Calculations on Pb4Pt (space group P4/nbm) with r²SCAN+rVV10 yield a volume of 26.9 Å³/atom. Measurements on it find a volume of 26.55 Å³/atom (diffraction). With r²SCAN, we obtain for CdTi(BO3)2 (space group P312) a volume of 10.2 Å³/atom. Calculations on Zn3YP3 (space group P63/mmc) with r²SCAN yield a volume of 19.3 Å³/atom. Calculations on CuLaGe2 (space group Cmcm) with r²SCAN yield a volume of 20.1 Å³/atom. With r²SCAN, we obtain for Sr2H6BBr (space group R3m) a volume of 15.7 Å³/atom. With r²SCAN, we obtain for SnZn6O8 (space group Fm-3m) a volume of 10.6 Å³/atom. With r²SCAN, we obtain for Au2CaSi2 (space group I4/mmm) a volume of 18.9 Å³/atom. Experiment gives it a volume of 18.70 Å³/atom (diffraction). Calculations on Sn2CuLi2 (space group I41/amd) with r²SCAN yield a volume of 18.8 Å³/atom. With r²SCAN, we obtain for TaTiHoO6 (space group Pna21) a volume of 11.6 Å³/atom. Calculations on rutile MgF2 with GGA-PBEsol yield a volume of 11.0 Å³/atom. In the lab, MgF2 (P42/mnm) shows a volume of 10.88 Å³/atom (diffraction). Calculations on NaBe2As2 (space group I4/mmm) with GGA-PBEsol yield a volume of 17.0 Å³/atom. Calculations on pyrite-type SiN2 with r²SCAN yield a volume of 7.3 Å³/atom.